In$_{3}$Fe$_{2}$ (P$\bar{3}$m1)
functional: WC
volume: 18.7 Å³/atom

SnSe (Imm2)
functional: rev-vdW-DF2
volume: 27.3 Å³/atom
observed: SnSe (Fm-3m): volume = 27.27 Å³/atom (diffraction)

Cu2PbSeS2 (Cc)
functional: DFT (LDA)
volume: 21.4 Å³/atom

ScFe2Ga4 (I4/mmm), at 8 GPa
functional: MACE-MPA-0 (machine-learned potential)
volume: 13.8 Å³/atom

C$_{46}$H$_{26}$Br$_{6}$N$_{8}$O$_{12}$ (P$\bar{1}$), pressurized to 2 GPa
functional: rVV10
volume: 10.2 Å³/atom

Sc$_{4}$SiGeO$_{10}$ (I$\bar{4}$m2)
functional: DFT-r2SCAN
volume: 12.9 Å³/atom

Ru$_{2}$Ta$_{2}$SiGe (Pm)
functional: HISS
volume: 14.9 Å³/atom

hcp Nb
functional: DFT-r2SCAN
volume: 18.6 Å³/atom
observed: Nb (Im-3m): volume = 18.56 Å³/atom (diffraction)

CuLu$_{3}$O$_{6}$ (P$\bar{1}$), uniaxial strain ∥ [010]: +3%
functional: MACE-MPA-0 (machine-learned potential)
volume: 12.5 Å³/atom

Al$_{4}$Se$_{4}$BrClI$_{2}$ (P1)
functional: vdW-DF2
volume: 33.2 Å³/atom

ScNi2 (Fd-3m)
functional: DFT-PBEsol
volume: 13.2 Å³/atom
observed: volume = 13.84 Å³/atom (diffraction)

Al4ZrTi2O12 (R-3)
functional: DFT-r2SCAN
volume: 9.8 Å³/atom

InK$_{3}$H$_{2}$F$_{4}$ (C2/m)
functional: PET-MAD-S 1.6 (machine-learned potential)
volume: 17.7 Å³/atom

SnZn4Se4Te (R3m)
functional: rev-vdW-DF2
volume: 21.4 Å³/atom

Sc2InGaO6 (R3), -0.75% uniaxial strain along [11-20]
functional: DFT-r2SCAN
volume: 11.5 Å³/atom

Cu$_{4}$CaP$_{2}$ (R$\bar{3}$m)
functional: DFT-r2SCAN
volume: 14.8 Å³/atom